At the ωB97X-D3(BJ) level, the abstraction W(CH3)6(g) + OH(g) → W(CH2)(CH3)5(g) + H2O(g) shows a r(C–H) of the reacting bond in the first reactant of 1.10 Å, a first-reactant Mayer bond order for the C–H bond that undergoes reaction of 0.94, a q_Hirshfeld(W) in the first reactant of 0.64 e and a Hirshfeld charge of the reaction-site C atom in the first reactant of -0.24 e.
According to DD-PBE0 on HSE06 geometries, Ge on Si's site next to interstitial K in α-quartz SiO2 [P3221] (charge 0, spin 1/2, about C1 symmetry, nucleus: O with 1 Si at 1.60 Å, 1 Ge at 1.86 Å and 1 K at 2.46 Å, 1.86 Å from the atom with the most spin) (remark: this charge is never the stable one) has an isotropic part of the ¹⁷O hyperfine tensor of -50.6 MHz, an anisotropic ¹⁷O hyperfine coupling constant b (A∥ = a + 2b) of -6.65 MHz, a nuclear quadrupole coupling constant of ¹⁷O of -6.38 MHz and an integrated spin magnetization in the atom's Voronoi volume of 0.043 electrons.
At the RPBE on rescaled PBEsol geometries level, cubic platinum(112) [Fm-3m] (unreconstructed, vicinal to (111)) (remark: not checked against measurements) shows an E_vac − EF of 5.5 eV. In the lab, Pt (Fm-3m) shows a work function of 5.65 eV (photoelectric effect and contact potential difference).
At the r2SCAN on HSE06 geometries level, the complex formed by Li at an interstitial site and a Fe atom occupying a Ga lattice site in α-gallium nitride (charge 0, spin 2, about Cs symmetry, nucleus: Ga with 4 N at 1.91 to 1.96 Å, 3.06 Å from the atom with the most spin, mean of 2 alike) (remark: the isotropic part lacks core polarization; in a test radical the isotropic part was over 25% off the all-electron value) shows an A_iso(⁶⁹Ga) of 10.5 MHz and a dipolar hyperfine coupling T(⁶⁹Ga) (A∥ = A_iso + 2T) of 0.76 MHz.
At the r2SCAN + T-matrix and Boltzmann transport level, a Na atom occupying an In lattice site in c-indium oxide (C2-symmetric In site, charge -2, no free-carrier scattering, 1e20 defects/cm³) (remark: this method missed its lab check on dopants that give free carriers; the defect's scattering is probably a little low; the change in the bonds probably reaches beyond the atoms calculated) shows a κL at 200 K of 20.0 W m⁻¹ K⁻¹, a κL at 400 K of 9.03 W m⁻¹ K⁻¹ and a κL at 600 K of 6.08 W m⁻¹ K⁻¹.
At the r2SCAN meta-GGA level, a Zn atom (bonded to 4 O at 1.88 to 2.12 Å) in a-In–Ga–Zn–O with cation ratio In:Ga:Zn = 1:1:2 (defect-free, quenched sample 7) (remark: such values missed their lab check; a learned potential made the glass) shows a nuclear quadrupole coupling constant C_Q of ⁶⁷Zn of 24.7 MHz and a quadrupole asymmetry parameter η of 0.84.
According to r2SCAN with HSE06 band edges + a polaron self-interaction correction, an Er atom occupying a Si lattice site in zircon-type ZrSiO4 (remark: the host's gap may be too narrow; the carriers probably lie mostly on the host's atoms; this method missed its lab check; 4f levels left out) has a trap level Et − Ev (0/−1) of 1.90 eV and a trap depth Ec − Et (0/−1) of 4.54 eV.
According to ωB97M-V/SMD//B3LYP-D4, rupture of the Zr–O linkage of Zr(OH)3-OZr(OH)3 (a molecular model of ZrO2) in water on attack by HO2⁻ (whose O–O linkage stays intact) (3 further explicit waters, etchant at 1 mol/L, a path on which the metal first binds the new group) (remark: this method missed its lab check; the metal has fewer neighbors than in many solids, so may react far more easily than its film; the metal may hold too few waters; ωB97M-V's barriers on metals are below measured ones; forms with a further bridge, which can be much lower, were left out) has a ΔG‡(25 °C, largest rise from reactants or any earlier minimum) of 42.8 kJ/mol and a log10 k (Eyring, per bond, k in s⁻¹, 25 °C, 1 M etchant) of 5.3.
At the r2SCAN meta-GGA level, cubic niobium nitride [Fm-3m] (under a constant hydrostatic tension of 2 GPa, in shear on (110) along [1-10], other stresses relaxed, stress and strain counted from the hydrostatic state) (remark: in r2SCAN the structure is unstable, or nearly so, even before it's strained) shows an enthalpy of deformation (1.4% strain in shear) of 1.8 meV atom⁻¹, an enthalpy of deformation (3.5% strain in shear) of 10.7 meV atom⁻¹, an enthalpy of deformation (7% strain in shear) of 40.1 meV atom⁻¹, an enthalpy of deformation (10.5% strain in shear) of 84.9 meV atom⁻¹, an enthalpy of deformation (14% strain in shear) of 138.6 meV atom⁻¹ and an enthalpy of deformation (17.5% strain in shear) of 195.9 meV atom⁻¹.
According to r2SCAN+rVV10//rev-vdW-DF2, the reaction CHC* → CH* + C* on Ru/Si-terminated CsCl-type RuSi(110) precovered with 14.4 Si per nm² (0.97 nm² cell) (remark: the same calculation in rev-vdW-DF2 missed its lab check on clean surfaces' barriers; an adsorbed state may be short-lived; the surface itself rearranges) has a reaction barrier measured from the adsorbed reactant of 1.89 eV.
According to r2SCAN meta-GGA, a Si atom occupying a La lattice site in hexagonal lanthanum oxide [P-3m1] (net spin 1 μB at charge 0 and 0 μB at charge -1, in a metastable form at charge 0) (remark: one charge is never the lowest (negative U); this method missed its lab check) has a trap level Et − Ev (0/−1) of 2.96 eV and a trap depth Ec − Et (0/−1) of 1.27 eV.
According to rev-vdW-DF2, a cyclopentadienyl adlayer on Al-terminated Ni2Al3(10-11) (1.93 nm² cell) (remark: not checked against measurements) has a mean formation energy per adsorbate at 3.6 per nm², against CH4(g) and H2(g) of 4.98 eV, a mean formation energy per adsorbate at 4.1 per nm², against CH4(g) and H2(g) of 5.19 eV and a mean formation energy per adsorbate at 5.2 per nm², against CH4(g) and H2(g) of 5.59 eV.
At the harmonic transition-state theory on optB88-vdW//rev-vdW-DF2 level, transfer of H from adsorbed Rh(Me-amd)(CO)2 to the surface, giving Rh(CH3NC(CH3)NCH2)(CO)2* and H*, on Rh(111) carrying 5.7 NH per nm² (1.57 nm² cell, Me-amd: N,N'-dimethylacetamidinate) (remark: the same calculation in rev-vdW-DF2 missed its lab check on clean surfaces' barriers; may be too fast, as any rise to the separated fragments isn't counted) shows a log10(kf/s⁻¹) at 200 °C of 3.3, a log10(kf/s⁻¹) at 300 °C of 4.6, a log10(kf/s⁻¹) at 400 °C of 5.6 and a log10 γ (reaction probability per gas-phase collision with the surface, no blocking by the layer, 300 °C) of 0.0.
According to DFT (PBEsol), Ge/Ce co-substituted Hf0.5Zr0.5O2 (monoclinic, P21/c) with cation fractions of 6.25% and 6.25%, respectively (stress-free, one quasi-random Hf14Zr14Ge2Ce2O64 cell) (remark: not checked against measurements) has a one third of the trace of the optical dielectric tensor of 5.25.
At the r2SCAN on HSE06 geometries level, the complex formed by an Y atom occupying a Ge lattice site and an Al atom occupying a Ge lattice site in quartz-type germanium dioxide (charge -1, spin 1/2, about C1 symmetry, nucleus: O with 1 Al at 1.81 Å and 1 Y at 2.22 Å, with the most spin) (remark: in a test radical the isotropic part was over 25% off the all-electron value) shows an isotropic part of the ¹⁷O hyperfine tensor of -87.7 MHz and an anisotropic ¹⁷O hyperfine coupling constant b (A∥ = a + 2b) of -122 MHz.
At the LDA on r2SCAN+rVV10 geometries level, a free-standing (010) film of 6 cation layers cut from monoclinic (P21/c) Hf0.5Zr0.5O2 (Hf and Zr in alternate planes, with 2 × (O replaced by 2 F) on each face per 27 Å² cell) (remark: not checked against measurements) shows a magnitude of the vacuum-level step across the film of 0.75 eV.